DFT results

We ran DFT (PBEsol) on Si2SnGe in Pmm2 and found that its theoretical gap between filled and empty levels is 0.159 eV.
We ran DFT-LDA on a sheet of VPt3Se8 in P-3m1 (2 layers) and found that its net moment is 0.12 μB per atom.
When a neutral Ni vacancy (site 4 of 4) in Pt3Ni5Si8 in Cm (32-atom cell) is calculated with DFT (PBE), the mean outward shift of the defect site's first shell of neighbours is -0.049 Å and the largest shift of a host atom is 0.230 Å.
We ran vdW-DF-cx on Hf$_2$SrBaO$_6$ in Cmmm and found that its energy of formation is -3.68 eV per atom.
We ran DFT-LDA on NbTa$_2$N$_3$ in Ima2 and found that its energy of formation is -1.57 eV per atom.
When a substitutional Ge impurity at the Al site (Ge$_{\mathrm{Al}}$) (11-fold site) in Al$_3$Pt$_2$ in P$\bar{3}$m1 (1 out of 18) is calculated with r2SCAN meta-GGA, the density of states within about 0.4 eV of the Fermi level is 0.172 states/eV per atom.
When a thin (111)-oriented layer of AlSc$_3$ (t ≈ 10 Å, outermost Sc atoms replaced with Zr) is calculated with PBEsol+SOC, the theoretical band gap is 0.00 eV.
We ran DFT (PBEsol) on AlGa$_3$Sb$_2$As$_2$ in Pm and found that its density is 5.112 g/cm³, its mean distance to the nearest neighbour is 2.498 Å, its lattice constant a is 5.864 Å, its lattice constant b is 4.174 Å, its lattice constant c is 8.355 Å and its β of the conventional cell is 90.09 °.
We ran PBE+D3(BJ) on the point defect In(Pb) in rhombohedral CdI4Pb in R-3m, rhombohedral (on 1 of 4 sublattice sites) and found that its lattice constant a is 4.351 Å, its lattice constant c is 41.78 Å, its mean distance from the doped site to its 6 nearest neighbours is 3.144 Å and its change in volume per atom is -0.960 %.
We ran PBE+D3(BJ) on a neutral Ga vacancy (V$_{\mathrm{Ga}}$) in ordered In$_{0.75}$Ga$_{0.25}$Se in P3m1 (simulation box of 32 atoms) (remark: doubtful: the moment doesn't fit the electron count, so bands are partly filled on this k-mesh) and found that its theoretical gap between filled and empty levels is 0.000 eV.
When a (10$\bar{1}$0) slab of wurtzite AlN in P6$_3$mc (5.4 Å thick film) is calculated with DFT-LDA, the theoretical band gap is 2.57 eV. Experimentally, bulk AlN (P63mc) has a band gap of 6.0 eV (direct).
When a (0001) slab of hcp Pb in P6$_3$/mmc (14.6 Å thick film) is calculated with DFT (PBE), the density of states within about 0.2 eV of the Fermi level is 0.693 states/eV per atom.
We ran r2SCAN meta-GGA on the (001) surface of rock-salt PbSe in Fm-3m (9.2 Å film) and found that its surface energy is 0.28 J/m².
We ran HSE06@PBE on Zn$_2$MgSe$_3$ in Imm2 and found that its theoretical smallest direct gap is 2.675 eV.
When a (10$\bar{1}$0) slab of NiAs-type MgTe (14.5 Å thick film) is calculated with DFT (PBE) (remark: doubtful: it includes the strain energy of another functional's geometry), the surface energy is 0.40 J/m².
When B substituting for N (site 1 of 3) in Hf3TiCN3 in R3m (16.7% B) is calculated with LAK, the density of states within about 0.4 eV of the Fermi level is 0.282 states/eV per atom.
We ran rev-vdW-DF2 on CdSnBr4 in C2/m and found that its energy of formation is -1.04 eV per atom.
We ran DFT (PBE) on Al$_2$ScLuO$_6$ in P$\bar{3}$m1 and found that its lattice constant a is 3.321 Å, its lattice constant c is 11.62 Å, its density is 5.536 g/cm³, its mean distance to the nearest neighbour is 1.937 Å and its mean distance from Lu to its 6 nearest neighbours is 2.211 Å.
When Pt2Ge3 in Pnma is calculated with r2SCAN meta-GGA, the density of states within about 0.4 eV of the Fermi level is 0.241 states/eV per atom.
We ran DFT (PBEsol) on AlScO$_3$ in R3c (remark: doubtful) and found that its mean electron mass is 2.74 electron masses.
We ran DFT (PBEsol) on neutral antisite Al on the Se sublattice (Al$_{\mathrm{Se}}$) in a sheet of ordered AlSe$_{0.5}$S$_{0.5}$ (simulation box of 36 atoms) (remark: doubtful) and found that its work function is 4.71 eV.
When Zr substituting for Hf (next to 6 N) in Hf3CN2 in P-3m1 (under +0.8% of biaxial strain in the (0001) plane ({111} on the underlying cubic axes), 8.33% Zr) is calculated with DFT-LDA, the density of states within about 0.4 eV of the Fermi level is 0.281 states/eV per atom.
When a thin (110)-oriented layer of InSb (t ≈ 11 Å, outermost Sb atoms replaced with As) is calculated with PBE0@PBE, the ionization potential is 5.25 eV.
When beta-Si$_3$N$_4$ is calculated with PET-MAD-S 1.6+D3(BJ) (machine-learned potential), the volume is 10.3 Å³ per atom. In experiments on it, the volume is 10.39 Å³/atom (200 K, diffraction).
We ran MACE-MPA-0 (machine-learned potential) on Nb$_4$C$_3$N in Pm$\bar{3}$m and found that its volume is 11.3 Å³ per atom.
We ran DFT (PBE) on a substitutional Pb impurity at the Al site (Pb$_{\mathrm{Al}}$) in AlLiS$_2$ in R3m (1 out of 7) (remark: doubtful: it includes the strain energy of another functional's geometry) and found that its substitution energy is 2.22 eV.
We ran DFT (PBEsol) on the (11-20) surface of AgInTe2 in R3m (8.8 Å film) and found that its electron affinity is 4.41 eV.
We ran DFT (PBEsol) on a (010) slab of MgSnO$_2$ in P2$_1$/m (3.5 Å thick film) and found that its ionization potential is 4.78 eV.
We ran MACE-MPA-0+D3(BJ) (machine-learned potential) on a (010) slab of ordered Hf$_{0.5}$Ti$_{0.5}$O$_2$ in Pc (9.8 Å thick film) and found that its surface energy is 1.09 J/m².
We ran DFT (PBEsol) on ordered GaP$_{0.25}$Sb$_{0.75}$ in Amm2 and found that its lattice constant a is 4.206 Å, its lattice constant b is 8.418 Å, its lattice constant c is 11.89 Å, its density is 5.328 g/cm³, its mean distance to the nearest neighbour is 2.507 Å and its mean distance from Ga to its 4 nearest neighbours is 2.578 Å.
We ran DFT (PBEsol) on RuC$_2$ in Pmmn and found that its elastic Debye temperature is 568.9 K.
When TaMoN2 in P-3m1 is calculated with PET-OMAD-S (machine-learned potential), the lowest optical phonon at the zone centre (negative if imaginary) is 156.8 cm⁻¹.